Calculated properties

With MACE-MPA-0 (machine-learned potential), we obtain for TiTaPt2AlCu3 (Pmm2, no. 25) a B0 of 175 GPa.
Calculations on MgZrRhIn (F-43m, no. 216) with DFT (LDA) yield an electron effective mass m* of 0.71 m_e.
With DFT (r2SCAN), we obtain for NiAgPd2In2 (P3m1, no. 156) (biaxially strained by +2% in the (11-20) plane) a cell volume per atom of 16.6 A^3/atom.
With DFT (PBEsol), we obtain for Al4Bi2SeS (I-4m2) a formation energy per atom of -0.18 eV per atom.
Calculations on HgZnSe2 (Cm) (-1.5% uniaxial strain along [11-20]) with hybrid DFT (HSE06) yield a cell volume per atom of 26.1 A^3/atom.
With r²SCAN+rVV10, we obtain for Sc4GaC2Bi (P-6m2, no. 187) (lattice parameters set to Sc4GaC2Sb values) a N(E) within ~0.2 eV of EF of 0.256 states/eV per atom.
With PET-OMat-S (machine-learned potential), we obtain for VAg4 (C2/m, no. 12) a cell volume per atom of 17.4 A^3/atom.
With HSEsol, we obtain for Sn4Ta4TeSe3 (I4mm) a N(E) within ~0.4 eV of EF of 0.337 states/eV per atom.
With rVV10, we obtain for C30H32N2O2 (P-1, no. 2) (under an applied pressure of 3 GPa) (remark: doubtful: the cell isn't fully relaxed) a lowest zone-centre optic mode frequency (negative when imaginary) of 65.53 cm^-1.
Calculations on W3GaC2 (P63/mmc, no. 194) (under an applied pressure of 8 GPa) with DFT (r2SCAN) yield a N(E) within ~0.4 eV of EF of 0.575 states/eV per atom.
With DFT (r2SCAN), we obtain for MgV2B6 (P6/mmm, no. 191) a formation energy per atom of -0.56 eV per atom.
With hybrid DFT (HSE06), we obtain for tetragonal yttrium orthoniobate (under an applied pressure of 8 GPa) a calculated VBM–CBM gap of 5.56 eV. Experiment gives YNbO4 (C2/c) an optical gap of 4.4 eV (at an unstated temperature, from Tauc plots of transmittance, on a single crystal).
Calculations on Hf2TiIrO8 (C2/m, no. 12) with MACE-MPA-0 (machine-learned potential) (remark: without LO-TO splitting) yield a highest phonon wavenumber at q = 0 (without LO–TO splitting) of 722 cm^-1.
With DFT (PBEsol), we obtain for CdSnZn2Te4 (Aem2, no. 39) (remark: doubtful: the gap is so narrow that the bands may be inverted) an electron effective mass m* of 0.23 m_e.
With r²SCAN+D3(BJ), we obtain for SrCaSb4O8 (Cm) a ρ of 5.142 g cm⁻³, a nearest-neighbor distance averaged over all atoms of 2.025 Å, a unit cell dimension a of 19.20 Å, a b-axis lattice constant of 4.112 Å, a c-axis length of 6.126 Å and a conventional unit-cell parameter β of 97.28 degrees.
Calculations on Ti2Ru2In (P4/mbm, no. 127) with DFT (PBEsol) yield a formation energy per atom of -0.32 eV per atom.
With DFT (r2SCAN), we obtain for ordered Pd4Se0.5S0.5 (P-4, no. 81) (under uniaxial strain of -1.6% in the [100] direction) a c-axis length of 5.713 Å, a ρ of 10.42 g cm⁻³, a nearest-neighbor distance averaged over all atoms of 2.400 Å, a shortest Se–neighbor distance in the first coordination shell of 2.438 Å, a maximum first-shell Se–neighbour separation r_max of 2.558 Å and an avg. transverse strain εT of 0.626 %.
With PET-OMat-S (machine-learned potential), we obtain for Ru2Co3Ga (Cmmm, no. 65) a B0 of 208 GPa.
Calculations on MgGa6Al (P4/mmm, no. 123) (under an applied pressure of 7.5 GPa) with DFT (LDA) yield a N(E) within ~0.2 eV of EF of 0.348 states/eV per atom.
Calculations on Nb2CoCu (I4/mmm) with PET-OMat-S (machine-learned potential) yield a formation energy per atom of 0.05 eV per atom.
With vdW-DF-cx, we obtain for ScCuSe2 (R-3m, no. 166) a calculated minimum vertical band gap of 1.551 eV.
With DFT (r2SCAN), we obtain for ordered SrCaMg0.5Cd0.5P2 (Cm, no. 8) (uniaxially strained by +2% along [100], zero transverse strain) a nearest-neighbor distance averaged over all atoms of 2.766 Å, a shortest Sr–neighbor distance in the first coordination shell of 3.080 Å and a maximum first-shell Sr–neighbour separation r_max of 3.266 Å.
Calculations on ordered CdS0.25Se0.5Te0.25 (P4/mmm, no. 123) (under an applied pressure of 4.5 GPa) with WC yield a calculated VBM–CBM gap of 0.00 eV.
With BEEF-vdW, we obtain for Pd2In3Bi (Fmm2, no. 42) a N(E) within ~0.2 eV of EF of 0.417 states/eV per atom.
With MS1, we obtain for SbGaO2S (P4mm, no. 99) a calculated minimum vertical band gap of 2.634 eV.
With DFT (PBEsol), we obtain for TiNi7 (P-6m2, no. 187) (lattice parameters set to VNi7 values) a net spin moment of 0.15 μB/atom.
With hybrid DFT (HSE06), we obtain for WTeO6 (P3) an optical absorption threshold at 10 per micron of 4.055 eV, a reflectance at 589 nm of 16.32 %, a RI at 589 nm of 2.356, a k at 589 nm of 0.000, a RI at 193 nm of 1.585 and a k at 193 nm of 1.297.
With DFT (r2SCAN), we obtain for ordered Ga0.4Sc0.6N (C2/m, no. 12) (lattice parameters set to Ga2Al3N5 values) a calculated minimum vertical band gap of 1.758 eV.
Calculations on ordered Mg0.4Zn0.6S0.4Te0.6 (R3m, no. 160) (under uniaxial strain of -3% in the [1-100] direction) with PET-MAD-S 1.6 (machine-learned potential) yield a cell volume per atom of 26.1 A^3/atom.
With DFT (r2SCAN), we obtain for Ga3Al4P6As (R3m, no. 160) (biaxially strained by +1.2% in the (0001) plane) an energy difference ΔE with respect to the unstrained lattice of 3.546 meV/atom and a mean in-plane stress σ∥ (positive = tensile) of 2.323 GPa.
With HSEsol, we obtain for Gd2Co2B3C (P1, no. 1) (under an applied pressure of 6 GPa) a net spin moment of 2.03 μB/atom.
Calculations on Hf5CrN6 (C2/m, no. 12) with DFT (r2SCAN) (remark: not the ground state) yield a N(E) within ~0.4 eV of EF of 0.340 states/eV per atom, a DOS spin polarization near EF of 12.35 % and a maximum local spin moment of 2.381 μB.